Calculations on La₃Au₄Si₄ in P4̄m2 with r2SCAN yield a cell volume per atom of 22 Å3/atom.

Calculations on CaMn₂Cu₃P₃ in Amm2 with r2SCAN yield a maximum local magnetic moment of 3.97 μB, a Js of 0.00 T and a ferromagnetic stabilization energy relative to the lowest competing magnetic order of -227 meV per magnetic atom.

Calculations on Li₂YbSn in Fm3̄m with r2SCAN yield a shear modulus of 32.1 GPa and a Young's modulus E of 76 GPa.

With r2SCAN, we obtain for GdBiAl2O6 in R3 a shear modulus of 110 GPa and a Young's modulus E of 272 GPa.

Calculations on ScCu2Al in Fm-3m with PBE yield a cell volume per atom of 15 Å3/atom.

Calculations on Nb₄Te₁₇I₄ in C2/c with r²SCAN+rVV10 yield a magnetization M of 0.0 μ_B/atom.

When CuBr (sphalerite, F-43m) is measured, the formation enthalpy is -25.1 kcal/mol (298 K). Calculations on CuBr in R3m with rev-vdW-DF2 yield a ΔEf of -0.2 eV/atom.

With r²SCAN+rVV10, we obtain for Li3Pd4In4 in Pm a theoretical density of 7.90 g/cc, an E_coh per atom of 3.56 eV/atom and a DOS at EF of 0.356 per eV per atom.

When MoCoB (Pnma) is measured, the volume is 10.26 Å³/atom (diffraction). Calculations on MoCoB in Pnma with PBEsol yield a cell volume per atom of 10 Å3/atom.

Calculations on Co₂HfSi in Pnma with r²SCAN+rVV10 yield a theoretical density of 10.27 g/cc, a decomposition energy (negative if stable) of 113 meV atom⁻¹, an E_coh per atom of 5.92 eV/atom and a DOS at EF of 0.65 per eV per atom.

Calculations on Cs₂LiAlSb₂ in Ibam (gap: HSE06, wavelength: 589, thickness: 500) with r²SCAN+rVV10 with independent particles and HSE06's gap, where absorption reaches 1 per μm (remark: by direct transitions alone, 0.38 eV above the indirect gap) yield an absorption onset (α = 1 μm⁻¹) of 1.98 eV.

Calculations on Bi₂ONI in Cccm with r²SCAN+D4 yield a cell volume per atom of 22 Å3/atom.

With r2SCAN, we obtain for SrMoN2 in P4/nmm a ΔEf of -0.7 eV/atom.

With r²SCAN+rVV10, we obtain for Si₂NF₅ in P2₁ a theoretical density of 2.55 g/cc, a decomposition energy (negative if stable) of 2 meV atom⁻¹ and an E_coh per atom of 5.31 eV/atom.

Calculations on FeRhAs₄ in P2/m with r2SCAN yield a cell volume per atom of 16 Å3/atom.

With HSE06, we obtain for LiCa₂LuO₄ in Fmm2 a calculated direct band gap of 5.75 eV.

Calculations on CsNbSe₃ in P6₃mc with HSEsol yield a magnetization M of 0.0 μ_B/atom.

With PBE, we obtain for HgMnCrF6 in P42/mmc a calculated bandgap of 0.0 eV.

Experiment gives BiVO4 (pucherite, Pbcn) a density of 6.69 g/cm³. With PBE, we obtain for BiVO₄ in C2 a theoretical density of 2.69 g/cc, a decomposition energy (negative if stable) of 144 meV atom⁻¹ and an E_coh per atom of 5.24 eV/atom.

Calculations on TlFe(SO₄)₂ in C2/m with r²SCAN+U yield a current spin polarization along the optimal direction of 0.0 %, a max. AM spin splitting of 0.00 eV and a mean altermagnetic band splitting of 0.000 eV.

When ThCl4 (I41/amd) is measured, the cohesive energy is 4.75 eV per atom (heats of formation). When ThCl4 (tetragonal, I41/amd) is measured, the density is 4.59 g/cm³. Calculations on ThCl4 in I41/amd (no spin) with r²SCAN+rVV10 yield a theoretical density of 4.60 g/cc and an E_coh per atom of 4.89 eV/atom.

Calculations on HoOCl in R3̄m with r²SCAN+rVV10 yield a theoretical density of 6.39 g/cc and a decomposition energy (negative if stable) of -116 meV atom⁻¹.

With r²SCAN+rVV10, we obtain for Na₂S₃ in Cmc2₁ a shear modulus of 15 GPa and a Young's modulus E of 38 GPa.

Calculations on Be₂GaAlO₅ in C2 with r2SCAN yield a theoretical density of 4.32 g/cc, a decomposition energy (negative if stable) of 154 meV atom⁻¹ and an E_coh per atom of 5.81 eV/atom.

Calculations on Cs3YF6 in P-1 with DD-r²SCANH with spin-orbit coupling yield a calculated bandgap of 11.4 eV.

Calculations on Li₂AgF₆ in C2/m with HSE06 yield a ΔEf of -1.8 eV/atom.

With PBEsol, we obtain for CoRhGe in Cmcm a cell volume per atom of 13 Å3/atom.

With r2SCAN, we obtain for Cs₂NiSb₂ in Ibam a ΔEf of -0.3 eV/atom.

With PBE, we obtain for CsCuZnF₆ in Imma a cell volume per atom of 16 Å3/atom.

Calculations on Li₂ZnV₃O₈ in R3 with r²SCAN+U yield a cell volume per atom of 10 Å3/atom.

Calculations on TaVC₂ in P6₃/mmc with r2SCAN yield a magnetization M of 0.0 μ_B/atom.

Calculations on TlInS₂ in P6̄m2 with r²SCAN+rVV10 yield a magnetization M of 0.0 μ_B/atom.